{"formula": "tetragonal Sc2Hf2BiSb", "sg": "I4mm, no. 107", "xc": "r2SCAN meta-GGA", "V/N [A^3/atom]": 23}
{"formula": "Zn2SiO4", "sg": "I-42d", "case": "at 9 GPa", "observed": "Zn2SiO4 (R-3) at ambient pressure: volume = 12.46 Å³/atom (diffraction)", "xc": "r2SCAN+D3(BJ)-ATM", "V/N [A^3/atom]": 11}